Mg2Si (Cmc21) / GGA-PBE / density: 2.11 g/cm³ / cohesive energy: 2.57 eV/atom / states at Fermi level: 0.25 per eV per atom; vs expt.: Mg2Si (antifluorite, Fm-3m): density = 1.99 g/cm³
Na2CuFe2O6 (C2) / r2SCAN meta-GGA / density: 4.37 g/cm³ / energy above competing phases: 44 meV/atom / cohesive energy: 4.38 eV/atom
NbSCl (No. 160), gap: HSE06, wavelength: 589, thickness: 500 / r2SCAN with independent particles and HSE06's gap, at long wavelengths / long-wave refractive index by independent particles: 3.20 / long-wave birefringence by independent particles: 0.206
Ag2HgSnSe4 (I222) / r2SCAN+rVV10 / formation energy: -0.24 eV per atom
magnesium selenate (No. 63), treated as non-magnetic / r2SCAN meta-GGA / formation energy: -1.57 eV per atom; vs expt.: MgSeO4 (phase not stated): formation enthalpy = -1.673 eV/atom (298 K)
InAu8Y (No. 83) / GGA-PBE / density: 15.36 g/cm³ / energy above competing phases: 13 meV/atom / cohesive energy: 3.42 eV/atom / states at Fermi level: 0.36 per eV per atom
La2GeI2 (No. 62) / r2SCAN+rVV10 / formation energy: -1.37 eV per atom
W2CoNiSi2 (Cmcm), no spin / r2SCAN meta-GGA / density: 12.45 g/cm³ / cohesive energy: 6.16 eV/atom / states at Fermi level: 0.527 per eV per atom
Al3Mo2Ti3 (No. 224) / GGA-PBE / formation energy: -0.17 eV per atom
full-Heusler TiCo2Si / r2SCAN meta-GGA / magnetic moment: 0.50 μB per atom; vs expt.: saturation moment per atom = 0.4725 μB (polycrystal, 2 K, SQUID-VSM saturation magnetization)
MoTiGdN4 (No. 36) / r2SCAN meta-GGA / largest atomic moment: 6.87 μB / magnetisation: 1.03 T / size of the spin polarisation at Fermi level: 5 % / lead of parallel spins over the best other order: 1 meV per magnetic atom
TlNaF2 (No. 123) / HSE06 hybrid DFT / theoretical band gap: 3.70 eV